Simulation summary

We ran PET-OMat-S (machine-learned potential) on ordered Ga0.2Al0.8P0.8As0.2 (R3m, No. 160) (under an applied pressure of 2 GPa) and found that its average volume per atom is 20.9 Å³ per atom.
When InGa3N3As (P3m1, No. 156) (uniaxial [0001] strain of +2.4%) is calculated with GFN1-xTB (tight binding), the average volume per atom is 16.4 Å³ per atom.
We ran PBEsol on Nb2Cr2CN (P4mm, No. 99) (uniaxial [100] strain of -4.5%) and found that its average volume per atom is 10.9 Å³ per atom.
When zinc-blende CdTe (F-43m) (at 4 GPa) is calculated with PBEsol, the average volume per atom is 31.6 Å³ per atom. Experimentally, CdTe (F-43m) at ambient pressure has a volume of 34.01 Å³/atom (diffraction).